Calculated properties

compound, symmetry, case, experimental value, functional, remark, result
Ag3Pt, Pm-3m, -, -, DFT (PBEsol), -, N(E) within ~0.4 eV of EF 0.330 states/eV per atom; maximum zone-centre vibrational frequency of the computational cell 197.3 cm⁻¹
AuCs2As, Cmcm, -, -, DFT (PBEsol), doubtful, ε(0) 14
zinc metatitanate (ZnTiO3), Cmc2_1, -1.5% strain applied along the [010] axis, unstrained ZnTiO3 (R-3): band gap 3.06 eV, HSE06 hybrid DFT, -, calculated min. direct gap 4.160 eV
LiSrAs, P4/nmm, -, -, DFT (PBEsol), -, lowest zone-centre optic mode frequency (negative when imaginary) 90.73 cm⁻¹
TaBaN2, R-3m, -, -, DFT (PBEsol), -, formation energy per atom -1.0 eV atom⁻¹
AlAuNb, P-6m2, -, -, DFT (PBEsol), -, resistivity–mean free path product in the basal plane 14.71 10⁻¹⁶ Ω m²; ρ × λ parallel to the c axis 18.74 10⁻¹⁶ Ω m²; structural energy difference relative to the P63/mmc form 38.18 meV per atom
Al2RuCo2, C2/m, -, -, DFT (PBEsol), -, magnetic moment 0.5 Bohr magnetons per atom
rock-salt lanthanum monoselenide, -, -, a = 6.06 Å (rock-salt), DFT (PBEsol), -, lattice parameter along the a axis 6.019 Å; theoretical density 6.638 g/cm³; average distance from each atom to its closest neighbor 3.009 Å; average bond length from La to its 6 closest atoms 3.009 Å
barium disilicide (BaSi2), P6/mmm, -0.5% strain applied along the [11-20] axis, "BaSi2 (orthorhombic, Pnma): highest zone-centre phonon 486 cm⁻¹ (film, Raman microscopy)", DFT (PBEsol), without LO-TO splitting, ω_max(Γ) 440 cm⁻¹
GaNi2Pd, P4/mmm, -, -, DFT (PBEsol), -, magnetic moment 0.2 Bohr magnetons per atom
calcium trisulfide (CaS3), Aea2, "under biaxial strain of -2.25% in the (001) plane, other dimensions fixed", -, DFT-LDA, -, ΔE vs. the undeformed cell 8.553 meV per atom; mean in-plane stress σ∥ (positive = tensile) -2.960 GPa
Cd2SrF6, P-31m, -, -, DFT (PBEsol), -, elastic stiffness coefficient c13 53.65 GPa; elastic stiffness coefficient c33 55.52 GPa; elastic stiffness coefficient c44 30.99 GPa; Poisson's ratio (Hill) 0.359; polycrystalline longitudinal sound velocity 4.244 km/s; transverse sound velocity vt of the polycrystalline aggregate 1.989 km/s
ordered In0.75Ga0.25S, R3m, -, -, r²SCAN+D3(BJ), -, volume per atom 25 Å3/atom
cadmium diarsenide (CdAs2), I4_122, -, -, r2SCAN meta-GGA, -, volume per atom 25 Å3/atom
wurtzite aluminum phosphide, P6_3mc, under 0.5 GPa pressure, AlP (F-43m) at ambient pressure: density 2.424 g/cm³, r2SCAN meta-GGA, -, lattice parameter along the a axis 3.855 Å; lattice constant c 6.335 Å; theoretical density 2.361 g/cm³; average distance from each atom to its closest neighbor 2.363 Å; distance from aluminum to the closest atom in its first coordination shell 2.363 Å; maximum first-shell bond length around aluminum 2.373 Å
CdPd7, Fm-3m, -, -, GFN1-xTB (tight binding), -, volume per atom 16 Å3/atom
CdSi, Cmcm, -, -, LAK, -, N(E) within ~0.4 eV of EF 0.275 states/eV per atom
Ti3NbRu, R3m, -, -, DFT-LDA, -, N(E) within ~0.4 eV of EF 1.071 states/eV per atom; ΔH_mix relative to Ti4Ru (R-3m) and Nb4Ru (R-3m) -6.796 meV per atom
ZnHg2Cd2Te5, R3m, -, -, r²SCAN+D3(BJ)-ATM+SOC, -, volume per atom 33 Å3/atom
RhPd3Ti4La2, Amm2, -, -, r2SCAN meta-GGA, -, volume per atom 21 Å3/atom
IrCu3Y4, Im-3m, -, -, optB88-vdW, doubtful: it includes the strain energy of another functional's geometry, formation energy per atom -0.5 eV atom⁻¹
Ga4In2AsP3Sb2, C2, -, -, DFT (PBEsol), without LO-TO splitting, ω_max(Γ) 326 cm⁻¹
Sn4S7Se, R3m, at 6 GPa, -, DFT (PBEsol), -, lowest zone-centre optic mode frequency (negative when imaginary) 49.07 cm⁻¹; mean κ_lat (T = 300 K) 7.227 W m⁻¹ K⁻¹; lattice thermal conductivity perpendicular to the c axis at 300 K 6.939 W m⁻¹ K⁻¹; lattice thermal conductivity parallel to c (300 K) 7.802 W m⁻¹ K⁻¹; orientation-averaged phonon thermal conductivity at 300 K for isotopically pure material 7.372 W m⁻¹ K⁻¹
BiInNi2Ti2, I-42d, -, -, PET-OMat-S (machine-learned potential), -, Voigt–Reuss–Hill shear modulus 55.62 GPa; VRH-averaged elastic modulus E 142.1 GPa; elastic stiffness coefficient c11 189.1 GPa; elastic stiffness coefficient c12 66.93 GPa; elastic stiffness coefficient c13 64.96 GPa; elastic stiffness coefficient c33 183.6 GPa
In2SeCl4, I4/mmm, -, -, MACE-MPA-0 (machine-learned potential), -, formation energy per atom -0.7 eV atom⁻¹
TiWIr6, P4/mmm, -, -, DFT (PBEsol), -, formation energy per atom -0.6 eV atom⁻¹
AlCu2BSe4, I-4, -, -, HSE06 hybrid DFT, -, formation energy per atom -0.5 eV atom⁻¹
K3AgO2, Ibam, -, -, r²SCAN+D3(BJ), -, formation energy per atom -1.1 eV atom⁻¹
SrRa3Se4, Cmmm, -, -, r2SCAN meta-GGA, doubtful, mh* (harmonic average over directions) 0.514 mₑ
NiAuSn4, P4/mmm, -, -, r2SCAN meta-GGA, -, basal-plane ρe-ph at 300 K 13.89 micro-ohm cm; phonon resistivity ρph parallel to c at T = 300 K 14.77 micro-ohm cm; electron-phonon coupling constant λ 0.499; conduction-electron mean free path at 300 K 8.437 nm
LuScGa4S8, C2/m, -, -, DFT (PBEsol), -, bulk elastic modulus 74 GPa
ZnNi2Y, R-3m, -, -, WC, -, N(E) within ~0.2 eV of EF 0.589 states/eV per atom; mean carrier speed at the Fermi energy 3.936 10⁵ m/s